CoNi2Si6 [I4/mmm] / DFT (PBEsol) / unit cell dimension a: 3.785 Å / c-axis lattice parameter: 15.99 Å / mass density: 5.000 g/cc / mean NN distance: 2.302 Å / closest atom–atom distance: 2.298 Å
orthorhombic GaAl2PAs2 [Imm2], (010) surface plane, 18.0 Å slab / HSE06@PBE / electron affinity: 4.0 eV
tetragonal Pb2ZrGeO6 [I4mm], N_O defect (site 3 of 3), 8.33% N substitution / DFT (LDA) / net spin magnetic moment per cell: 0.905 μB / maximum site-projected spin moment: 0.465 μB
orthorhombic HfZrNbN3 [Imm2], (010) surface plane, 9.0 Å slab / DFT (PBEsol) (remark: doubtful) / DOS within ~0.2 eV of E_F: 0.392 states/eV per atom
double perovskite K2NaAlH6 / DFT (PBEsol) / ε(0): 8
I-AuBr [I4_1/amd] / DFT (LDA) / V/N: 26 Å3/atom [measured: volume 27.85 Å³/atom (diffraction)]
TiMo2Co2Si3 [Cmcm] / SevenNet-l3i5 (machine-learned potential) / formation enthalpy: -0.6 eV/atom
tetragonal NbRu2Al [P4/mmm], (110) surface plane, 6.6 Å slab / PW91 (remark: doubtful) / DOS within ~0.2 eV of E_F: 0.784 states/eV per atom
cubic Li3OCl [Pm-3m] / hybrid DFT (HSE06) / calculated largest gap near E_F: 6.461 eV / calculated highest occupied to lowest unoccupied eigenvalue gap: 6.461 eV
MnPt3, (111)-oriented film, ~9 Å thick, outermost Mn replaced by Ta / DFT (PBE) / magnetic moment per atom: 0.6 Bohr magnetons per atom
cubic LuCuAuIn [F-43m] / PET-OMat-S (machine-learned potential) / formation enthalpy: -0.5 eV/atom
hexagonal TiWCS [P-6m2], Ta_W defect, 1/8 substitution / DFT (PBEsol) / DOS within ~0.4 eV of E_F: 0.429 states/eV per atom
trigonal S [P3_121], Bi_S defect, 1/27 substitution / vdW-DF-cx (remark: doubtful: it includes the strain energy of another functional's geometry) / ΔE_sub: 0.6 eV
rhombohedral ordered AlP0.5As0.5 [R3m], Al_As⁰ defect, in-plane biaxial strain of +1.2%, (0001) orientation (pseudocubic {111}), 28-atom simulation cell / r2SCANh (remark: doubtful) / calculated largest gap near E_F: 0.793 eV
orthorhombic PdAuIn4Sb4 [C222], (010) surface plane, 5.9 Å slab / MACE-MPA-0 (machine-learned potential) / surface energy per unit area: 0.3 J m-2
hexagonal ordered W0.5Mo0.5S2 [P-6m2], In_Mo defect, 1/4 substitution / DFT (LDA) / calculated largest gap near E_F: 0.547 eV / calculated highest occupied to lowest unoccupied eigenvalue gap: 0.000 eV [measured: undoped W0.5Mo0.5S2 (alloy, P63/mmc): band gap 1.4 eV (photoluminescence at ambient conditions)]